DFT results

PBE+D3 run on CsCl-type LiHg finished: E_f = -0.44 eV per atom; vs expt.: formation enthalpy -88 kJ/mol, or -0.456 eV/atom
PET-MAD-S 1.6 (machine-learned potential) run on Sr3V2O8 (R-3m, No. 166) finished: elastic tensor component C44 = 36.14 GPa, ν_VRH = 0.310, v_L (polycrystal) = 5.629 km s⁻¹, polycrystalline shear wave velocity = 2.954 km s⁻¹, elastic Debye temperature θ_D = 407.8 K
DFT (LDA) run on L12 LiAl3, uniaxially strained by -0.75% along [111] finished: average volume per atom = 15.6 Å3/atom
DFT-PBEsol run on MnHgSSe (P3m1, No. 156), under 2 GPa (remark: doubtful) finished: mean density of states in a window of roughly ±0.2 eV centred on E_F = 0.122 states/eV per atom, spin polarisation of the electronic states near the Fermi level = -7.97 %
vdW-DF-C09 run on MoReS2Se2 (P3m1, No. 156) finished: E_f = -0.60 eV per atom
revPBE run on Ba2MnHgS4 (P4/mmm, No. 123) finished: mean density of states in a window of roughly ±0.2 eV centred on E_F = 0.228 states/eV per atom, spin polarisation of the electronic states near the Fermi level = -71.65 %, maximum local spin moment = 3.904 μ_B
HSE06@PBE run on K2Se3 (Cmc21), -3% biaxial strain in the (010) plane finished: calculated direct gap E_g,dir = 1.394 eV
DFT-r2SCAN run on hcp Mg (P63/mmc), at 8 GPa finished: min. optical phonon freq. at Γ (imag. as negative) = 156.5 cm^-1
PBE+D3 run on rocksalt SrSe (Fm-3m, No. 225) finished: average ε_∞ = 5.231, directionally averaged long-wavelength refractive index = 2.287, linear birefringence (e-ray index minus o-ray index) = 0.000; vs expt.: electronic permittivity 4.9 (rock-salt), refractive index 2.22 (at 589 nm)
rev-vdW-DF2 run on SnAsF (P3m1, No. 156), under 2 GPa finished: length of lattice vector a = 3.976 Å, length of lattice vector c = 4.449 Å, D_calc = 5.798 g/cc, nearest-neighbor distance averaged over all atoms = 2.603 Å, mean bond length between the Sn site and its 6 nearest neighbours = 2.605 Å
optB88-vdW run on CaCdPF (P4/nmm, No. 129) finished: elastic tensor component C33 = 82.99 GPa, elastic tensor component C44 = 24.09 GPa, ν_VRH = 0.298, v_L (polycrystal) = 4.763 km s⁻¹, polycrystalline shear wave velocity = 2.554 km s⁻¹, elastic Debye temperature θ_D = 320.5 K
DFT-PBEsol run on Fe6PtPd (P4/mmm, No. 123) finished: E_f = 0.03 eV per atom
GW (G₀W₀@PBE) run on epsilon-InSe, (0001) plane strained biaxially by -1.6% finished: calculated direct gap E_g,dir = 1.183 eV; vs expt.: unstrained InSe (P-6m2): band gap 1.31 eV (4 K, near-band-edge photoluminescence peak)
HSE06@PBE run on Zn2CdGa2GeO8 (Cm, No. 8) finished: calculated band gap = 2.25 eV
DFT-PBEsol run on Al (Fm-3m, No. 225), under 16 GPa finished: average volume per atom = 14.0 Å3/atom; vs expt.: Al (Fm-3m) at ambient pressure: volume 16.41 Å³/atom (diffraction)
r2SCAN+D3(BJ) run on wurtzite ZnS (P63mc) finished: calculated direct gap E_g,dir = 2.886 eV; vs expt.: band gap 3.91 eV (2H, 2 K, gap at Gamma)
DFT-PBE run on Sr2LaTaP4 (C2/m, No. 12) finished: E_f = -1.03 eV per atom
DFT-r2SCAN run on SiO2 (Ima2, No. 46), +1.5% biaxial (001) strain at constant perpendicular cell length finished: calculated band gap = 6.32 eV; vs expt.: unstrained SiO2 (phase not stated): band gap 9.0 eV (300 K)
DFT (LDA) run on cubic KCdF3 (Pm-3m) finished: electron effective mass m* = 0.44 m_e
SevenNet-0 (machine-learned potential) run on Nb4As3P (P1), P1 order with 44% unlike pairs finished: E_f = -0.70 eV per atom
PET-MAD-S 1.6 (machine-learned potential) run on B5N2Sb3 (Imm2, No. 44) finished: E_f = 0.52 eV per atom
DFT-PBEsol run on fluorite-type CoSi2 (Fm-3m, No. 225) finished: length of lattice vector a = 5.326 Å, D_calc = 5.060 g/cc, nearest-neighbor distance averaged over all atoms = 2.306 Å, shortest Co–X distance (X in the first shell) = 2.306 Å, longest Co–neighbour distance in the first coordination sphere = 2.306 Å; vs expt.: a = 5.365 Å, density 4.95 g/cm³ (cubic)
DFT-PBEsol run on Ca6As2Cl3Br3 (Pmmm, No. 47) finished: average volume per atom = 27.6 Å3/atom
DFT-PBEsol run on Bi2PCl2I, ultrathin sheet finished: ionization potential (IP) = 5.13 eV
MACE-MPA-0 (machine-learned potential) run on Ag2PbO2 (C2/c, No. 15) finished: average volume per atom = 18.8 Å3/atom; vs expt.: volume 17.30 Å³/atom (diffraction)
PET-MAD-S 1.6 (machine-learned potential) run on BaAlSn (P-6m2) finished: E_f = -0.58 eV per atom
DFT-PBE run on LiGeNbO5 (Pnma, No. 62), uniaxially strained by -1% along [100] finished: average volume per atom = 12.6 Å3/atom; vs expt.: unstrained LiGeNbO5 (Pnma): volume 12.18 Å³/atom (diffraction)
rev-vdW-DF2 run on WSeTe (Amm2, No. 38) finished: average volume per atom = 22.9 Å3/atom
PET-OMat-S (machine-learned potential) run on VMoB4 (P-6m2, No. 187) finished: arithmetic mean of the Voigt and Reuss shear moduli = 218.3 GPa, Hill-averaged Young's modulus = 519.4 GPa, elastic tensor component C11 = 559.2 GPa, elastic tensor component C12 = 120.5 GPa, elastic tensor component C13 = 138.8 GPa, elastic tensor component C33 = 598.2 GPa
LAK run on Zr2Mo3C3Sn2 (P3m1, No. 156) finished: calculated band gap = 0.00 eV
DFT-PBEsol run on Ga2AlP3 (I-4m2, No. 119), (001) plane strained biaxially by -1.5% (remark: without LO-TO splitting) finished: highest phonon wavenumber at q = 0 (without LO–TO splitting) = 456 cm^-1
PET-OMAD-S (machine-learned potential) run on TiWTa2 (C2/m), C2/m order with 67% unlike pairs finished: ΔE relative to the C2/m ordered structure (44% unlike pairs) = -3.763 meV/atom